Compound & Symmetry & Case & experiment & Functional & Result \\
\hline
cubic Li3NbS4 & P-43m & +1.5% biaxial strain in the (001) plane & - & DFT-PBEsol & min. optical phonon freq. at Γ (imag. as negative) 87.40 cm-1 \\
rhombohedral WNb2Mo3Co7 & R3m & -0.75% biaxial strain in the (11-20) plane & - & DFT-PBEsol & length of lattice vector c 25.16 Å; calculated density 10.96 g cm⁻³; average nearest-neighbor distance ⟨d_NN⟩ 2.450 Å; shortest Co nearest-neighbour distance 2.337 Å; distance from cobalt to the furthest atom in its first coordination sphere 2.849 Å; out-of-plane strain ε_⊥ for the (11-20) orientation 0.557 % \\
body-centered cubic V & - & - & volume 13.88 Å³/atom (diffraction) & DFT-PBEsol & mean atomic volume 13 A^3/atom \\
TaNbAsP & Pmm2 & +0.75% biaxial strain in the (001) plane & - & DFT-PBE & mean atomic volume 17 A^3/atom \\